First-principles data

According to PET-MAD-S 1.6 (machine-learned potential), Ca4ZnS5 (R-3m) has a shear modulus (VRH average) of 21.83 GPa, an aggregate Young's modulus Y (VRH) of 58.93 GPa, an elastic modulus C11 of 93.99 GPa, an elastic modulus C12 of 60.78 GPa, an elastic modulus C13 of 41.21 GPa and an elastic modulus C33 of 115.3 GPa.
At the rVV10 level, R-Nb2O5 (C2/m) shows a shear modulus (VRH average) of 50.99 GPa, an aggregate Young's modulus Y (VRH) of 137.6 GPa, a VRH Poisson's ratio of 0.349, a polycrystalline longitudinal sound velocity of 7.086 km/s, a transverse sound velocity vt of the polycrystalline aggregate of 3.414 km/s and an elastic-constant Debye temperature TD of 469.5 K. In the lab, Nb2O5 (P2/m) shows a shear modulus of 58.5 GPa (polycrystal, 295 K, sonic resonance) and a Poisson's ratio of 0.32 (polycrystal, 295 K, sonic resonance). In the lab, Nb2O5 (phase not stated) shows a Young's modulus of 180 GPa (298 K).
According to PET-OMAD-S (machine-learned potential), AlMo (C2/m, #12) has a shear modulus (VRH average) of 61.34 GPa, an aggregate Young's modulus Y (VRH) of 164.4 GPa, a VRH Poisson's ratio of 0.340, a polycrystalline longitudinal sound velocity of 6.093 km/s, a transverse sound velocity vt of the polycrystalline aggregate of 3.002 km/s and an elastic-constant Debye temperature TD of 406.9 K.
At the PET-OMAD-S (machine-learned potential) level, Ba5Ga5Al (P-6m2, #187) shows a shear modulus (VRH average) of 17.36 GPa, an aggregate Young's modulus Y (VRH) of 43.02 GPa, an elastic modulus C11 of 48.73 GPa, an elastic modulus C12 of 8.76 GPa, an elastic modulus C13 of 18.04 GPa and an elastic modulus C33 of 65.87 GPa.
At the SevenNet-0 (machine-learned potential) level, Mg4ScAlO7 (P63/mmc, #194) shows a shear modulus (VRH average) of 56.81 GPa, an aggregate Young's modulus Y (VRH) of 149.4 GPa, an elastic modulus C11 of 215.6 GPa, an elastic modulus C12 of 108.2 GPa, an elastic modulus C13 of 81.84 GPa and an elastic modulus C33 of 237.1 GPa.
At the MACE-MPA-0 (machine-learned potential) level, IrSi2 (C2/m, #12) shows a shear modulus (VRH average) of 76.44 GPa, an aggregate Young's modulus Y (VRH) of 199.7 GPa, a VRH Poisson's ratio of 0.306, a polycrystalline longitudinal sound velocity of 5.415 km/s, a transverse sound velocity vt of the polycrystalline aggregate of 2.862 km/s and an elastic-constant Debye temperature TD of 388.5 K.
At the PET-OMat-S (machine-learned potential) level, Ti4Co3IrP4 (P-43m) shows a shear modulus (VRH average) of 90.93 GPa, an aggregate Young's modulus Y (VRH) of 233.7 GPa, an elastic modulus C11 of 279.5 GPa, an elastic modulus C12 of 132.1 GPa, an elastic modulus C44 of 104.7 GPa and a VRH Poisson's ratio of 0.285.
At the PET-OMAD-S (machine-learned potential) level, HfAlNbN3 (P-3m1, #164) (P-3m1-ordered, unlike-pair fraction 33%) shows a shear modulus (VRH average) of 147.0 GPa, an aggregate Young's modulus Y (VRH) of 371.9 GPa, a highest zone-center phonon frequency of the computed cell of 691.4 1/cm, an energy relative to the ordered P3m1 structure of 21.17 meV/atom, a VRH Poisson's ratio of 0.265 and a polycrystalline longitudinal sound velocity of 7.037 km/s.
At the PET-OMat-S (machine-learned potential) level, CoRu2Ni2 (I4mm) shows a shear modulus (VRH average) of 110.9 GPa, an aggregate Young's modulus Y (VRH) of 282.6 GPa, an elastic modulus C11 of 358.7 GPa, an elastic modulus C12 of 114.1 GPa, an elastic modulus C13 of 165.8 GPa and an elastic modulus C33 of 275.8 GPa.
At the PET-OMat-S (machine-learned potential) level, Cd3Zn2Se3Te2 (Cm, #8) shows a shear modulus (VRH average) of 18.03 GPa, an aggregate Young's modulus Y (VRH) of 47.44 GPa, a VRH Poisson's ratio of 0.315, a polycrystalline longitudinal sound velocity of 3.527 km/s, a transverse sound velocity vt of the polycrystalline aggregate of 1.831 km/s and an elastic-constant Debye temperature TD of 197.1 K.
According to PET-MAD-S 1.6 (machine-learned potential), Ti5Mo3C2N2 (C2, #5) has a shear modulus (VRH average) of 95.78 GPa, an aggregate Young's modulus Y (VRH) of 246.8 GPa, a VRH Poisson's ratio of 0.288, a polycrystalline longitudinal sound velocity of 7.101 km/s, a transverse sound velocity vt of the polycrystalline aggregate of 3.873 km/s and an elastic-constant Debye temperature TD of 553.4 K.
According to rigid-ion Morse (force field), BaSr4O5 (C2/m, #12) has a shear modulus (VRH average) of 38.20 GPa, an aggregate Young's modulus Y (VRH) of 97.14 GPa, a VRH Poisson's ratio of 0.272, a polycrystalline longitudinal sound velocity of 4.786 km/s, a transverse sound velocity vt of the polycrystalline aggregate of 2.681 km/s and an elastic-constant Debye temperature TD of 340.6 K.
At the SevenNet-0 (machine-learned potential) level, 2H-LiTaSe2 shows a shear modulus (VRH average) of 24.04 GPa, an aggregate Young's modulus Y (VRH) of 63.84 GPa, an elastic modulus C11 of 117.0 GPa, an elastic modulus C12 of 66.37 GPa, an elastic modulus C13 of 27.60 GPa and an elastic modulus C33 of 94.32 GPa.
According to MACE-MPA-0 (machine-learned potential), WPd4Ag (Pmmm) has a shear modulus (VRH average) of 64.59 GPa, an aggregate Young's modulus Y (VRH) of 171.2 GPa, a VRH Poisson's ratio of 0.325, a polycrystalline longitudinal sound velocity of 4.441 km/s, a transverse sound velocity vt of the polycrystalline aggregate of 2.260 km/s and an elastic-constant Debye temperature TD of 301.1 K.
According to PET-OMat-S (machine-learned potential), Co2Cu3Pt3 (Pm, #6) has a shear modulus (VRH average) of 63.18 GPa, an aggregate Young's modulus Y (VRH) of 170.2 GPa, a VRH Poisson's ratio of 0.347, a polycrystalline longitudinal sound velocity of 4.375 km/s, a transverse sound velocity vt of the polycrystalline aggregate of 2.120 km/s and an elastic-constant Debye temperature TD of 300.1 K.
At the MACE-MPA-0 (machine-learned potential) level, Ir3Co5 (Pmm2) shows a shear modulus (VRH average) of 126.6 GPa, an aggregate Young's modulus Y (VRH) of 324.7 GPa, a VRH Poisson's ratio of 0.283, a polycrystalline longitudinal sound velocity of 5.344 km/s, a transverse sound velocity vt of the polycrystalline aggregate of 2.942 km/s and an elastic-constant Debye temperature TD of 422.2 K.
At the PET-OMat-S (machine-learned potential) level, Ge7Si2C (R3m) shows a shear modulus (VRH average) of 43.12 GPa, an aggregate Young's modulus Y (VRH) of 107.4 GPa, an elastic modulus C11 of 121.1 GPa, an elastic modulus C12 of 49.09 GPa, an elastic modulus C13 of 31.32 GPa and an elastic modulus C33 of 168.4 GPa.
According to SevenNet-l3i5+D3(BJ) (machine-learned potential), K2Na3Br5 (C2/m, #12) has a shear modulus (VRH average) of 9.46 GPa, an aggregate Young's modulus Y (VRH) of 24.31 GPa, a VRH Poisson's ratio of 0.285, a polycrystalline longitudinal sound velocity of 3.229 km/s, a transverse sound velocity vt of the polycrystalline aggregate of 1.770 km/s and an elastic-constant Debye temperature TD of 188.9 K.
At the MACE-MPA-0+D3(BJ) (machine-learned potential) level, B2S3 (P3121) shows a shear modulus (VRH average) of 19.43 GPa, an aggregate Young's modulus Y (VRH) of 47.85 GPa, an elastic modulus C11 of 59.28 GPa, an elastic modulus C12 of 16.73 GPa, an elastic modulus C13 of 17.30 GPa and an elastic modulus C33 of 47.20 GPa.
According to MACE-MPA-0 (machine-learned potential), MgSnP2O8 (C2/m, #12) has a shear modulus (VRH average) of 55.97 GPa, an aggregate Young's modulus Y (VRH) of 133.7 GPa, a VRH Poisson's ratio of 0.195, a polycrystalline longitudinal sound velocity of 6.194 km/s, a transverse sound velocity vt of the polycrystalline aggregate of 3.813 km/s and an elastic-constant Debye temperature TD of 547.6 K.
According to PET-OMat-S (machine-learned potential), A15 Nb3Ge (Pm-3n) has a shear modulus (VRH average) of 62.75 GPa, an aggregate Young's modulus Y (VRH) of 166.6 GPa, an elastic modulus C11 of 256.0 GPa, an elastic modulus C12 of 113.1 GPa, an elastic modulus C44 of 57.56 GPa and a VRH Poisson's ratio of 0.327.
At the SevenNet-0 (machine-learned potential) level, PbCdF4 (C2/m, #12) (lattice fixed to that of PbCuF4) shows a shear modulus (VRH average) of 19.70 GPa, an aggregate Young's modulus Y (VRH) of 51.91 GPa, a VRH Poisson's ratio of 0.318, a polycrystalline longitudinal sound velocity of 3.285 km/s, a transverse sound velocity vt of the polycrystalline aggregate of 1.697 km/s and an elastic-constant Debye temperature TD of 224.4 K.
At the PET-OMat-S (machine-learned potential) level, Mn2NiZnC (P4/mmm, #123) shows a shear modulus (VRH average) of 78.46 GPa, an aggregate Young's modulus Y (VRH) of 202.1 GPa, an elastic modulus C11 of 321.1 GPa, an elastic modulus C12 of 94.03 GPa, an elastic modulus C13 of 70.77 GPa and an elastic modulus C33 of 316.7 GPa.
According to MACE-MPA-0 (machine-learned potential), CrRh2 (Cm, #8) has a shear modulus (VRH average) of 118.6 GPa, an aggregate Young's modulus Y (VRH) of 298.6 GPa, a VRH Poisson's ratio of 0.259, a polycrystalline longitudinal sound velocity of 5.867 km/s, a transverse sound velocity vt of the polycrystalline aggregate of 3.346 km/s and an elastic-constant Debye temperature TD of 465.3 K.
At the PET-OMat-S (machine-learned potential) level, HfCr4In3 (P4/mmm, #123) shows a shear modulus (VRH average) of 44.96 GPa, an aggregate Young's modulus Y (VRH) of 111.6 GPa, an elastic modulus C11 of 104.5 GPa, an elastic modulus C12 of 65.45 GPa, an elastic modulus C13 of 54.76 GPa and an elastic modulus C33 of 92.47 GPa.
According to PET-OMat-S (machine-learned potential), BaLaAl2O6 (P4/mmm, #123) has a shear modulus (VRH average) of 78.68 GPa, an aggregate Young's modulus Y (VRH) of 203.4 GPa, an elastic modulus C11 of 230.5 GPa, an elastic modulus C12 of 134.2 GPa, an elastic modulus C13 of 122.5 GPa and an elastic modulus C33 of 254.3 GPa.
According to MACE-MPA-0 (machine-learned potential), Mg2Zn2TeS3 (Cm, #8) has a shear modulus (VRH average) of 18.46 GPa, an aggregate Young's modulus Y (VRH) of 49.58 GPa, a VRH Poisson's ratio of 0.343, a polycrystalline longitudinal sound velocity of 4.698 km/s, a transverse sound velocity vt of the polycrystalline aggregate of 2.297 km/s and an elastic-constant Debye temperature TD of 266.6 K.
According to PET-OMat-S (machine-learned potential), Ca2NiSi3 (P-62m, #189) has a shear modulus (VRH average) of 25.28 GPa, an aggregate Young's modulus Y (VRH) of 66.31 GPa, an elastic modulus C11 of 79.68 GPa, an elastic modulus C12 of 42.86 GPa, an elastic modulus C13 of 36.47 GPa and an elastic modulus C33 of 153.1 GPa.
At the PET-OMat-S (machine-learned potential) level, CeAsSb (P4/nmm, #129) shows a shear modulus (VRH average) of 42.39 GPa, an aggregate Young's modulus Y (VRH) of 106.0 GPa, an elastic modulus C11 of 133.4 GPa, an elastic modulus C12 of 68.30 GPa, an elastic modulus C13 of 36.16 GPa and an elastic modulus C33 of 103.4 GPa.
According to PET-OMAD-S (machine-learned potential), Pt2CuZn (Cmmm, #65) has a shear modulus (VRH average) of 61.62 GPa, an aggregate Young's modulus Y (VRH) of 167.1 GPa, a relative energy vs. the I4/mmm polymorph of 6.85 meV/atom, a VRH Poisson's ratio of 0.356, a polycrystalline longitudinal sound velocity of 4.164 km/s and a transverse sound velocity vt of the polycrystalline aggregate of 1.969 km/s.
According to EAM (force field), Pt5Ni4Co (P4/mmm, #123) has a shear modulus (VRH average) of 58.71 GPa, an aggregate Young's modulus Y (VRH) of 161.6 GPa, an elastic modulus C11 of 309.4 GPa, an elastic modulus C12 of 156.8 GPa, an elastic modulus C13 of 198.2 GPa and an elastic modulus C33 of 242.4 GPa.
According to PET-OMat-S (machine-learned potential), CrMoP8 (C2, #5) has a shear modulus (VRH average) of 81.05 GPa, an aggregate Young's modulus Y (VRH) of 199.1 GPa, a VRH Poisson's ratio of 0.228, a polycrystalline longitudinal sound velocity of 7.402 km/s, a transverse sound velocity vt of the polycrystalline aggregate of 4.393 km/s and an elastic-constant Debye temperature TD of 579.1 K.